Calculated properties

| formula | space group | case | theory | remark | result | experiment |
|---|---|---|---|---|---|---|
| orthorhombic Li$_{4}$Ti$_{2}$O$_{5}$(100) surface | Cmmm | - | r2SCAN | - | surface energy 0.8 J m⁻² | - |
| trigonal barium zincate | P3$_{1}$21 | - | r2SCANh | - | cell volume per atom 17 Å³ per atom | volume = 16.84 Å³/atom (diffraction) |
| ZnInGaSe4 | I-4 | gap: own, wavelength: 589, thickness: 500 | r2SCAN with independent particles and r2SCANh's gap, at long wavelengths | - | zero-frequency IPA refractive index n(0) 2.53; zero-frequency birefringence at the independent-particle level 0.003 | - |
| Fe3InGe2 | P6/mmm | (10-10) surface | r2SCAN | - | surface energy 1.4 J m⁻² | - |
| MnBe3 | P4/mmm | (211) surface | r2SCAN | - | surface energy 2.7 J m⁻² | - |
| spinel zinc indate | - | - | Boltzmann equation in r2SCAN | - | ratio of coherence conductivity κ$_{c}$ to total lattice thermal conductivity κ$_{L}$ at 300 K (BTE with the r2SCAN functional) 2.38 %; lattice thermal conductivity anisotropy ratio κ$_{max}$/κ$_{min}$ at 300 K (BTE, r2SCAN) 1.00; r2SCAN BTE phonon thermal conductivity κ$_{ph}$ in the direction of poorest heat conduction at 300 K 18.20 W/m·K; average relative linewidth ⟨Γ/ω⟩ at 300 K from the r2SCAN phonon Boltzmann equation 1.50 %; directionally averaged lattice contribution to the thermal conductivity at 300 K (DFT, r2SCAN) 18.2 W/m·K | - |
| trigonal Mn$_{3}$Nb$_{6}$O$_{11}$ | P$\bar{3}$m1 | - | r2SCAN+U | the magnetic order is undecided | net spin moment 0.0 Bohr magnetons per atom | - |
| HgCd4Te5 | R3m | - | HSE06 | - | cell volume per atom 35 Å³ per atom | - |
| tetragonal ZnIn$_{2}$SnP$_{4}$ | I$\bar{4}$ | - | r2SCAN+rVV10 | - | formation energy -0.3 eV/atom | - |
| wurtz-stannite Cu$_{2}$HgSiS$_{4}$ | - | - | HSE06 | - | theoretical band gap 1.7 eV | - |
| tetragonal MgZr$_{2}$Ga$_{2}$ | P4/mbm | - | r2SCAN, harmonic | - | frequency of the lowest-lying optic mode at the Brillouin-zone centre (r²SCAN, imaginary taken as negative) 116 1/cm; highest Γ-point phonon frequency without LO-TO splitting (r2SCAN) 277 1/cm; lowest r2SCAN phonon frequency at zone-boundary points q = G/2 (negative if imaginary) 54 1/cm; r2SCAN most negative phonon frequency (0 if no imaginary modes) 0 1/cm; r²SCAN maximum phonon frequency ω$_{max}$ 287 1/cm; average phonon frequency (r2SCAN) 177 1/cm | - |
| triclinic nickel metavanadate(010) surface | P$\bar{1}$ | - | r2SCAN | - | E$_{vac}$ − E$_{VBM}$ 7.4 eV | - |